- (100) La<sub>2</sub>SnS<sub>5</sub> surface [Pbam], top layer S, then S and La, from the bulk band edges: r2SCAN valence band maximum below the vacuum level 5.8 eV
- (101) scheelite-type lanthanum arsenate surface, top layer La, then O, from the bulk band edges: r2SCAN valence band maximum below the vacuum level 5.9 eV
- (01-120) CdGa<sub>4</sub>As<sub>4</sub>S surface [R3m], top layer CdGa<sub>4</sub>As<sub>4</sub>, then S, from the bulk band edges: HSE06 conduction band minimum below the vacuum level 4.1 eV
- Dy<sub>3</sub>CuGeSe<sub>7</sub> [P6<sub>3</sub>], Ni substituting for Cu: r²SCAN with HSE06 band edges E<sub>ZPL</sub> (electron capture, initial charge +1) 1.07 eV, relaxation energy for electron capture in charge state +1 0.53 eV, mean phonon energy E<sub>ph</sub> for capture of an electron by the +1 charge state 11 meV, lower limit on the Huang–Rhys factor for electron capture by a center of charge +1 47.1, configuration-coordinate crossing-point barrier for electron capture by the +1 charge state 0.14 eV, peak emission energy E<sub>em</sub> for electron capture at charge +1 (if radiative) 0.54 eV
- chalcopyrite BeGeP<sub>2</sub>, H interstitial defect, in the growth regime where the defect forms most readily: r²SCAN with HSE06 band edges defect formation enthalpy with the Fermi energy at midgap 1.93 eV
- (101) BaIrZnGa<sub>2</sub> surface [P4/mmm], top layer a half-occupied layer of ZnGa, then BaIrGa: r2SCAN vertical relaxation of surface zinc (negative towards the centre of the slab) -0.58 Å, vertical relaxation of surface gallium (negative towards the centre of the slab) -0.41 Å
- (10-10) α-manganese telluride surface, top layer Te, then 2 Mn, from the bulk band edges: r²SCAN+rVV10 valence band maximum below the vacuum level 5.2 eV; vs observed: MnTe (P63mc): ionisation energy = 5 eV (film, UPS work function plus XPS valence-band maximum)
- baddeleyite (zirconia), O vacancy, 4e (0.43, 0.17, 0.66): r²SCAN with HSE06 band edges (remark: further charges may be stable) spectral width of the emission at T = 300 K (h⁺ capture, initial q = +1) 0.62 eV
- TiSn<sub>7</sub>O<sub>16</sub> [Immm], Sb substituting for Sn, on the 4j site with fractional coordinates 0.5, 0, 0.38: r²SCAN with HSE06 band edges (remark: further charges may be stable) spectral width of the emission at T = 300 K (h⁺ capture, initial q = 0) 0.57 eV
- Ag3Sn2Ge3P6 [I-43m], (211) surface, ending in Ag over 2 Sn, from the bulk band edges: r2SCAN valence band maximum below the vacuum level 5.0 eV
- (001) Tm<sub>2</sub>NiSn<sub>6</sub> surface [Cmmm], top layer NiSn<sub>4</sub>, then Tm<sub>2</sub>Sn<sub>2</sub> and, on the other side, top layer Tm<sub>2</sub>Sn<sub>2</sub>, then NiSn<sub>4</sub>: r2SCAN mean surface energy γ 1.07 J m⁻², average tensile surface stress (τ<sub>11</sub> + τ<sub>22</sub>)/2 1.2 N/m
- 2-manganese tetraphosphide [P-1], C substituting for P, Wyckoff site 2i, x = 0.4, y = 0.3, z = 0.96: r²SCAN with HSE06 band edges charge-state transition level (-1/0) referenced to the VBM 0.03 eV, charge-state transition level (-1/0) under the CBM 1.50 eV